Computed values

1. Li₂PbGeS₄ (I4̄2m, No. 121), +2.4% uniaxial strain along [001]: GLLB-SC calculated VBM–CBM gap 3.81 eV [measured: unstrained Li2PbGeS4 (I-42m): band gap = 2.41 eV]
2. MgZnS2 (R-3m): GGA-PBEsol lowest optical phonon frequency at Γ (imaginary shown as negative) 85.49 cm⁻¹, mean high-frequency relative permittivity 5.177, mean long-wavelength refractive index 2.275, double refraction (n_e − n_o) 0.534
3. BaNiO3 (Pm-3m): GGA-PBEsol density of states within about 0.4 eV of the Fermi energy 1.055 states/eV per atom, highest zone-center phonon frequency of the computed cell 520.4 cm⁻¹, largest local magnetic moment (spin contribution) 0.525 Bohr magnetons
4. Ga₄NP₂As (Cm, No. 8), -1.2% biaxial strain in the (001) plane: r²SCAN lowest optical phonon frequency at Γ (imaginary shown as negative) 75.56 cm⁻¹
5. ordered Cd₀.₂Hg₀.₆Zn₀.₂S (R3m, No. 160), at 1 GPa: Stillinger-Weber (force field) (remark: without LO-TO splitting) highest phonon wavenumber at q = 0 (without LO–TO splitting) 453 cm⁻¹
6. Ga3AlAsSb3 (Pmm2), -1.2% biaxial strain in the (100) plane: GGA-PBEsol (remark: without LO-TO splitting) highest phonon wavenumber at q = 0 (without LO–TO splitting) 336 cm⁻¹
7. K₂AsF₅ (I4mm, No. 107): SCAN+rVV10 atomic volume 16.1 Å³/atom
8. BaCdOPo (P6₃mc, No. 186), +1.5% biaxial strain in the (10-10) plane: r²SCAN (remark: doubtful) static dielectric constant κ 13.4
9. hcp Ru, -1% uniaxial strain along [1-100]: EAM (force field) atomic volume 13.5 Å³/atom [measured: unstrained Ru (P63/mmc): volume = 13.55 Å³/atom (diffraction)]
10. AuAgPb₄ (P4/mmm, No. 123): GGA-PBEsol lowest optical phonon frequency at Γ (imaginary shown as negative) 35.25 cm⁻¹
11. CaPd₂As₂ (I4/mmm, No. 139): GGA-PBEsol density of states within about 0.2 eV of the Fermi energy 0.365 states/eV per atom, polycrystalline shear modulus in the Voigt-Reuss-Hill approximation 29.53 GPa, polycrystalline Young's modulus (Hill) 80.71 GPa, elastic stiffness coefficient c11 146.8 GPa, elastic stiffness coefficient c12 57.61 GPa, elastic stiffness coefficient c13 88.18 GPa
12. ordered Mg₀.₄Cd₀.₂Zn₀.₄Se (R3m, No. 160), on the lattice of Mg2CdZn2S5: GGA-PBEsol calculated VBM–CBM gap 1.59 eV
13. TaW5 (Cmmm), -1.2% uniaxial strain along [001]: HSE (remark: without LO-TO splitting) highest phonon wavenumber at q = 0 (without LO–TO splitting) 231 cm⁻¹
14. WNb₂Al (P4/mmm, No. 123): GGA-PBEsol (remark: without LO-TO splitting) highest phonon wavenumber at q = 0 (without LO–TO splitting) 308 cm⁻¹
15. Na2AcYS4 (P2/m): GGA-PBEsol (remark: doubtful) electron effective mass m* 0.56 m0
16. ordered Mg₀.₂₅Cd₀.₇₅Se₀.₅S₀.₅ (Cmm2, No. 35): r2SCAN+D3(BJ)-ATM atomic volume 26.0 Å³/atom